{"compound": "KNaBi2Hf4O12", "space_group": "Pmm2", "method": "DFT-PBEsol", "volume [Å³/atom]": 13.8}
{"compound": "CaPtGa", "space_group": "Pnma", "system": "+2% uniaxial strain along [100]", "experiment": "unstrained CaPtGa (Pnma): volume = 20.14 Å³/atom (diffraction)", "method": "DFT-PBEsol", "volume [Å³/atom]": 19.6}
{"compound": "ordered Ga0.5Al0.5P", "space_group": "P3m1", "method": "DFT-PBE", "volume [Å³/atom]": 20.9}
{"compound": "H2O", "space_group": "P42nm", "system": "+1.2% uniaxial strain along [001]", "experiment": "unstrained H2O (R-3): volume = 8.45 Å³/atom (diffraction)", "method": "rev-vdW-DF2", "volume [Å³/atom]": 6.1}
{"compound": "Ag2TaNbO6", "space_group": "R3", "system": "at 6 GPa", "method": "SevenNet-l3i5 (machine-learned potential)", "volume [Å³/atom]": 12.2}
{"compound": "PbZn2PSb", "space_group": "P4mm", "system": "at 3 GPa", "method": "MACE-MPA-0 (machine-learned potential)", "volume [Å³/atom]": 24.4}
{"compound": "Pb3As2O8", "space_group": "C2", "experiment": "Pb3As2O8 (P21/c): volume = 15.04 Å³/atom (diffraction)", "method": "DFT-r2SCAN", "volume [Å³/atom]": 15.4}
{"compound": "ordered In0.5Ga0.5N", "space_group": "Cm", "system": "-1% uniaxial strain along [010]", "method": "DFT-PBEsol", "volume [Å³/atom]": 13.3}